When the (10-10) surface of GaN (P63mc) is measured, the electron affinity is 4.06 eV ((10-10) face, scanning tunnelling spectroscopy in vacuum). According to DFT-PBE, a (10-10)-oriented hexagonal gallium nitride surface (d_slab = 8.3 Å) has an electron affinity (EA) of 3.82 eV.

According to DFT-PBEsol, the (11-20) surface of CuPt-ordered InGaP2 (R3m) (6.1 Å film) has an electron affinity (EA) of 4.72 eV.

According to AM05, a (11-20)-oriented Cd2 S2 Se1 Zn1 surface (P3m1) (d_slab = 4.1 Å) has an electron affinity (EA) of 3.34 eV.

According to DFT-PBE, a two-dimensional structure of Hf2 S3 Se3 Sn1 has an electron affinity (EA) of 5.49 eV.

Experiment gives ZnTe (cubic, F-43m) an electron affinity of 3.53 eV (298 K). At the DFT-PBEsol level, a (10-10)-oriented zinc telluride surface (P6_3mc) (d_slab = 7.4 Å) shows an electron affinity (EA) of 3.75 eV.

According to DFT-PBEsol, a (100)-oriented Nb1 O5 Ta1 surface (Pmn2_1) (d_slab = 9.6 Å) has an electron affinity (EA) of 4.11 eV.

Measurements on GaSe (phase not stated) find an electron affinity of 3.35 eV. According to DFT (LDA), a two-dimensional structure of 2H epsilon-gallium selenide (4-layer stack) has an electron affinity (EA) of 4.50 eV.

According to DFT (r2SCAN), a (11-20)-oriented ordered Al0.75In0.25As0.25Sb0.75 surface (R3m) (d_slab = 13.0 Å) has an electron affinity (EA) of 4.27 eV.

At the PBE0@PBE level, a sheet of InS (P63/mmc) (2 layers) shows an electron affinity (EA) of 4.10 eV.

At the PBE+D3(BJ) level, a two-dimensional structure of Hf1 S4 Sn1 (C2/m) (1L) shows an electron affinity (EA) of 6.20 eV.

At the rev-vdW-DF2 level, a two-dimensional structure of ordered W0.5Mo0.5O3 (Amm2) (1L) (remark: doubtful) shows an electron affinity (EA) of 8.18 eV.

According to DFT-PBEsol, the (11-20) surface of MgSnN2 (R3m) (5.1 Å film) has an electron affinity (EA) of 4.82 eV.

At the DFT (r2SCAN) level, a two-dimensional structure of germanium disulfide shows an electron affinity (EA) of 4.08 eV.

At the DFT-PBEsol level, the (100) surface of GaAlP2 (P-4m2) (17.5 Å film) shows an electron affinity (EA) of 4.47 eV.

At the DFT (LDA) level, a sheet of Sb2Se2Te (R3m) (1 layer) (remark: doubtful) shows an electron affinity (EA) of 4.51 eV.

According to DFT (LDA), a two-dimensional structure of platinum disulfide (P-3m1) (4-layer stack) has an electron affinity (EA) of 5.11 eV.

According to DFT (r2SCAN), a (10-10)-oriented ordered CuIn0.5Al0.5O2 surface (P-3m1) (d_slab = 5.3 Å) has an electron affinity (EA) of 4.07 eV.

At the HSE06@PBE level, a (001)-oriented indium(I) chloride surface (Cmcm) (d_slab = 13.4 Å) shows an electron affinity (EA) of 3.09 eV.

At the optB86b-vdW level, a two-dimensional structure of O2 Pb1 Sn1 (P4/nmm) (4-layer stack) shows an electron affinity (EA) of 4.07 eV.

At the DFT (LDA) level, a (100)-oriented ordered In0.5Ga0.5S0.5Te0.5 surface (Pmn2_1) (d_slab = 6.1 Å) shows an electron affinity (EA) of 4.88 eV.

At the DFT-PBEsol level, a (11-20)-oriented ordered In0.5Ga0.5P0.5Sb0.5 surface (R3m) (d_slab = 4.2 Å) shows an electron affinity (EA) of 3.74 eV.

When InSe (layered, R3m) is measured, the electron affinity is 4.45 eV (few layers). At the TPSS level, a sheet of gamma-InSe (R3m) (1 layer) shows an electron affinity (EA) of 4.30 eV.

Experimentally, Ga2O3 (C2/m) has an electron affinity of 4 eV. At the DFT-PBEsol level, a (0001)-oriented α-gallium(III) oxide surface (d_slab = 9.0 Å) shows an electron affinity (EA) of 4.07 eV.

At the hybrid DFT (HSE06) level, a sheet of GaGeTe shows an electron affinity (EA) of 3.95 eV.